With HSE, we obtain for AgSeO3 (C2/m) a calculated lowest direct bandgap of 1.61 eV.
Calculations on anatase (titanium(IV) oxide) with r²SCAN yield a calculated lowest direct bandgap of 2.87 eV. Experimentally, TiO2 (I41/amd) has a smallest direct gap of 3.98 eV (anatase, experiment quoted from earlier work).
Calculations on BaTa2O6 (barium metatantalate) (Pmma) with HSE yield a calculated lowest direct bandgap of 4.68 eV, a mass density of 7.78 g cm⁻³ and an energy above the convex hull of competing phases of 30 meV atom⁻¹. Experimentally, BaTa2O6 (hexagonal, P6/mmm) has a density of 7.65 g/cm³ (experimental density). Experimentally, BaTa2O6 (tetragonal, P4/mbm) has a band gap of 3.8 eV.
With HSE, we obtain for double perovskite LiLa2TaO6 a calculated lowest direct bandgap of 5.67 eV, a calculated Eg^SOC of 5.63 eV, a mass density of 7.19 g cm⁻³ and an energy above the convex hull of competing phases of 9 meV atom⁻¹.
With HSE, we obtain for Ba2HfO4 (Pbam) a calculated lowest direct bandgap of 4.47 eV.
Calculations on GeAs2Se4 (R-3m) with HSE yield a calculated lowest direct bandgap of 0.85 eV.
With HSE, we obtain for Rb2MgH4 (Pnma) a calculated lowest direct bandgap of 5.01 eV and a calculated Eg^SOC of 4.97 eV.
Calculations on SrLaCuS3 (Pnma) with HSE yield a calculated lowest direct bandgap of 1.97 eV. Measurements on SrLaCuS3 (alloy, Pnma) find a band gap of 1.86 eV (diffuse reflectance).
Calculations on K2PbBi2 (C2/m) with HSE yield a calculated lowest direct bandgap of 0.33 eV.
With HSE, we obtain for KAgO (I4/mmm) a calculated lowest direct bandgap of 2.94 eV.
Calculations on Sr3Sb4 (Fdd2) with HSE yield a calculated lowest direct bandgap of 0.89 eV and a calculated Eg^SOC of 0.60 eV.
Calculations on Ba4In6O13 (Iba2) with HSE yield a calculated lowest direct bandgap of 1.76 eV, a mass density of 6.64 g cm⁻³ and an energy above the convex hull of competing phases of 36 meV atom⁻¹.
Calculations on Gd2O2(CN2) (gadolinium oxycarbodiimide) (P-3m1) with HSE yield a calculated lowest direct bandgap of 5.11 eV and a calculated Eg^SOC of 5.08 eV.
Calculations on TiS2 (titanium disulphide) (I41md) (spin-paired calculation) with r2SCANh yield a calculated lowest direct bandgap of 0.46 eV and a mass density of 3.15 g cm⁻³. In the lab, TiS2 (C6, P-3m1) shows a density of 3.27 g/cm³.
With HSE, we obtain for Ag2InGaTe4 (I-4) a calculated lowest direct bandgap of 1.12 eV. In experiments on AgGa0.5In0.5Te2 (alloy, I-42d), the band gap is 1.14 eV (film, optical absorption).
Calculations on Sr2CeNb2N6 (I4/mmm) with HSE yield a calculated lowest direct bandgap of 1.89 eV, a calculated Eg^SOC of 1.61 eV, a mass density of 6.01 g cm⁻³ and an energy above the convex hull of competing phases of -68 meV atom⁻¹.
With HSE, we obtain for Zn5Se4S (R3m) a calculated lowest direct bandgap of 2.46 eV. When ZnS0.2Se0.8 (P63mc) is measured, the band gap is 2.84 eV (nanostructure, UV-vis absorption edge).
With HSE, we obtain for TeSe3O (P1) a calculated lowest direct bandgap of 2.11 eV.
With HSE, we obtain for Pb3Zr2TiO9 (P3m1) a calculated lowest direct bandgap of 4.01 eV.
Calculations on NaHg2O2I (P6222) with HSE yield a calculated lowest direct bandgap of 2.70 eV and a calculated Eg^SOC of 2.32 eV.
Calculations on PbBi2Se4 (R-3m) with HSE yield a calculated lowest direct bandgap of 0.90 eV. When it is measured, the band gap is 0.32 eV.
Calculations on tetragonal barium metatitanate with HSE yield a calculated lowest direct bandgap of 3.89 eV, a mass density of 6.00 g cm⁻³ and an energy above the convex hull of competing phases of -26 meV atom⁻¹. When BaTiO3 (P4mm) is measured, the smallest direct gap is 3.13 eV (tetragonal, single crystal, 298 K, from k^2 extrapolation, optical absorption edge) and the density is 6.02 g/cm³ (300 K).
Calculations on Zr(HPO4)2 (I41cd) with HSE yield a calculated lowest direct bandgap of 6.44 eV.
With HSE, we obtain for AgGaO2 (Pna21) a calculated lowest direct bandgap of 1.94 eV. Experimentally, AgGaO2 (Pna21) has a band gap of 2.2 eV (powder).